Simulation summary

CoFeNi2 [Pmmm] was studied in PBEsol (remark: not the ground state), where its atomic volume equals 10 Å^3/atom.

LiLaSb2 [P4/nmm] (-1.5% biaxial strain in the (001) plane) was studied in PBEsol, where its atomic volume equals 25 Å^3/atom.

Within HSE06, AsMnSe3 [C2/m] is found to have a calculated band-gap energy of 0.0 eV.

Within GFN1-xTB (tight binding), GeBi4Te7 [P-3m1] (+1% biaxial strain in the (0001) plane) is found to have a strain-induced change in total energy of 0.873 meV/atom and an average of the two in-plane principal stresses (tension taken as positive) of 0.462 GPa.

In2Sb2PAs3 [Pmm2] (+1.12% shear, axes [010] and [001]) was studied in PBEsol (remark: doubtful), where its N(E) within ~0.2 eV of EF equals 0.278 states/eV per atom.

Within LDA, 1T-FeCl2 [P-3m1] is found to have a N(E) within ~0.4 eV of EF of 0.891 states/eV per atom and a largest on-site spin moment of 3.434 μ_B. Measurements on FeCl2 (R-3m) find an ordered moment of 4.5 μB (for Fe, neutron diffraction).

Within PET-OMat-S (machine-learned potential), CuFeSe2 [R-3m] (initial structure: R-3m) is found to have a formation energy from the elements of 0.0 eV atom⁻¹.

Within LDA, Cs2AgYF6 [Fm-3m] (fixed Cs2NaYF6 cell) is found to have an average distance from each atom to its closest neighbor of 2.324 Å and an average nearest-neighbor distance at the 6-coordinate Ag site of 2.285 Å.